DFT results

SSe (P2, no. 3), under an applied pressure of 1.5 GPa by PBE+D3(BJ) (remark: doubtful) → cell parameter along the c axis 6.953 angstrom, minimum first-shell distance around S 2.095 angstrom
Mo3Se8W (P-6m2, no. 187) by PBE+D3(BJ) (remark: without LO-TO splitting) → maximum zone-center phonon frequency (no LO-TO splitting) 350 cm-1
MoRu2Co3 (P3m1) by PBE → mean density of states in a window of roughly ±0.2 eV centred on EF 1.112 states/eV per atom, degree of spin polarisation around EF -6.83 %, maximum local spin moment 1.348 Bohr magnetons
CO4Si (F-43m, no. 216) by r2SCAN → formation energy -1.81 eV atom⁻¹
SiSn (Cm, no. 8), +1.5% shear deformation between [100] and [010] by PBEsol → average nearest-neighbor distance ⟨dNN⟩ 2.503 angstrom, minimum first-shell distance around Sn 2.531 angstrom, maximum distance from Sn to its first-shell neighbors 2.810 angstrom
AlO3Y (Imma, no. 74) by AM05 (remark: doubtful: it includes the strain energy of another functional's geometry) → formation energy -3.27 eV atom⁻¹; vs experiment: AlO3Y (perovskite, Pnma): formation enthalpy = -1813.4 kJ/mol (298 K)
HfO4Zr (I41/a, no. 88), uniaxial strain ∥ [001]: -0.5% by PBE → E_strained − E_unstrained 0.295 meV per atom, uniaxial stress σ (positive in tension) -1.297 GPa
Ge2NbSi2Ti (C2, no. 5) by rSCAN (remark: doubtful: it includes the strain energy of another functional's geometry) → formation energy -0.43 eV atom⁻¹
AgCrS2 (R3m, no. 160), under biaxial strain of -2% in the (0001) plane by PBEsol → maximum local spin moment 2.559 Bohr magnetons, E_strained − E_unstrained 5.488 meV per atom, avg. in-plane stress (+ = tension) -2.571 GPa; vs experiment: unstrained AgCrS2 (R3m): ordered moment = 2.66 μB (for Cr, 1.5 K, neutron powder diffraction)
SrBaZr2O6 (Fm-3m) by rigid-ion Morse (force field) (remark: without LO-TO splitting) → maximum zone-center phonon frequency (no LO-TO splitting) 954 cm-1
Ca2CdO4Zn (P4/mmm, no. 123) by LDA → calculated E_gap 0.00 eV
CdS4Zn3 (P-43m, no. 215) by PBEsol → bulk modulus B0 74 GPa